Calculations on trigonal TaSnSSe<sub>3</sub> (space group P3m1) with rev-vdW-DF2 yield a ΔE<sub>f</sub> of -0.57 eV atom⁻¹.
With r²SCAN+rVV10, we obtain for monoclinic Ca<sub>2</sub>HfVN<sub>4</sub> (space group P2/m) (remark: doubtful: a missing or small moment may come from starting with too little spin, or none) a mean density of states in a window of roughly ±0.2 eV centred on E<sub>F</sub> of 0.386 states/eV per atom.
With r2SCAN meta-GGA, we obtain for orthorhombic In<sub>2</sub>Ga<sub>2</sub>AlSb<sub>5</sub> (space group Imm2) a m<sub>e</sub>* of 0.03 m_0.
Measurements on unstrained Ru (P63/mmc) find a volume of 13.55 Å³/atom (diffraction). Calculations on hcp Ru (space group P63/mmc) (+1.5% uniaxial strain along [0001]) with EAM (force field) yield a cell volume per atom of 14.0 Å^3/atom.
With DFT (PBEsol), we obtain for rhombohedral ZnIn<sub>2</sub>TiO<sub>6</sub> (space group R3) (uniaxial strain ∥ [0001]: -4.5%) an energy difference ΔE with respect to the unstrained lattice of 11.21 meV atom⁻¹ and an applied uniaxial stress (σ > 0 for tension) of -6.964 GPa.
With TM, we obtain for tetragonal MgYScPt<sub>2</sub> (space group I-4m2) (+1.5% biaxial strain parallel to (001), zero out-of-plane strain) a mean density of states in a window of roughly ±0.2 eV centred on E<sub>F</sub> of 0.727 states/eV per atom, an energy difference ΔE with respect to the unstrained lattice of 5.543 meV atom⁻¹ and an average in-plane normal stress (+ tensile, − compressive) of 2.927 GPa.
With EAM (force field), we obtain for Zr6PtPd (space group Pm-3) a Voigt–Reuss–Hill shear modulus of 18.03 GPa, a VRH Young's modulus of 51.31 GPa, a C11 of 200.9 GPa, a C12 of 65.99 GPa, a C44 of 4.12 GPa and a ν (Hill average) of 0.423.
Calculations on rhombohedral Sc<sub>2</sub>Mn<sub>3</sub>Ir (space group R-3m) with r2SCAN meta-GGA (remark: doubtful: it relaxed to a cell whose proportions differ from the given one's by over 8%; without LO-TO splitting) yield a highest optical phonon frequency at Γ of 334 1/cm.
Calculations on POFCl2 (space group P21/c) (at 2 GPa) with rVV10 yield a cell volume per atom of 18.6 Å^3/atom.
Calculations on rhombohedral InAlS<sub>3</sub> (space group R3c) (uniaxial strain ∥ [0001]: -4.5%) with HSE06 hybrid DFT yield a calculated bandgap of 2.67 eV.
Calculations on trigonal TiTaSnSe<sub>6</sub> (space group P3m1) with rVV10 (remark: without LO-TO splitting) yield a highest optical phonon frequency at Γ of 268 1/cm.
With vdW-DF3-opt2, we obtain for PbSc2HfO6 (space group R3) a directional harmonic mean hole mass ⟨1/m<sub>h</sub>*⟩⁻¹ of 8.293 m_0.
Calculations on orthorhombic LiAgTe (space group Cmme) with SCAN yield a calculated bandgap of 1.91 eV.
Calculations on Cd2SnSe2S2 (space group Fmm2) with DFT (PBEsol) yield a B<sub>0</sub> of 27 GPa.
Calculations on PdCuS2 (space group Pmna) (on the lattice of PtCuS2) with PBEsol+DMFT yield a largest screened d-shell local moment in the paramagnetic phase of 0.033 μ_B, a largest equal-time local magnetic moment of any d shell of 0.843 μ_B and a mass enhancement m*/m of 1.035.
Calculations on tetragonal MoGeP (space group P4/nmm) with N12 yield a ΔE<sub>f</sub> of -0.27 eV atom⁻¹.
Calculations on Cd4STe3 (space group P3m1) with r2SCAN meta-GGA yield a calculated direct band gap of 0.713 eV.
Calculations on BaClBr (space group P4/nmm) with DFT (PBEsol) yield a cell volume per atom of 33.9 Å^3/atom.
With SOGGA, we obtain for trigonal Be<sub>2</sub>SrAs<sub>2</sub> (space group P-3m1) (remark: without LO-TO splitting) a highest optical phonon frequency at Γ of 469 1/cm.
Calculations on L12 Ni<sub>3</sub>Fe ((001) in-plane biaxial strain of +2.4%) with HSE12s yield a lowest q = 0 optical phonon frequency ν<sub>opt</sub> (minus sign if imaginary) of 190.8 1/cm.
Experimentally, LiInSe2 (Pna21) has a band gap of 2.83 eV (298 K). Calculations on chalcopyrite lithium indium diselenide (space group I-42d) with r²SCAN+D4 yield a calculated bandgap of 2.15 eV.
With HSE03, we obtain for rhombohedral Cd<sub>2</sub>InN (space group R-3m) a cell volume per atom of 19.1 Å^3/atom.
Calculations on trigonal SrMg<sub>2</sub>P<sub>2</sub>O<sub>8</sub> (space group P-3) with DFT (PBEsol) yield a ΔE<sub>f</sub> of -2.77 eV atom⁻¹.
With DFT (PBEsol), we obtain for rhombohedral KTlI<sub>2</sub> (space group R3m) a static relative permittivity of 9.8.